DFT results

* 2-MnP4: r2SCAN+rVV10 mean atomic volume 14.4 Å^3/atom; vs observed: volume = 14.61 Å³/atom (diffraction)
* β-K2SO4-type Ba2SiO4: optB88-vdW mean atomic volume 16.0 Å^3/atom; vs observed: volume = 15.84 Å³/atom (diffraction)
* ScCo2 [Fd-3m]: rVV10 mean atomic volume 13.7 Å^3/atom; vs observed: volume = 13.63 Å³/atom (diffraction)
* gamma-Ni2SiO4: revPBE mean atomic volume 9.8 Å^3/atom; vs observed: volume = 9.30 Å³/atom (296 K, diffraction)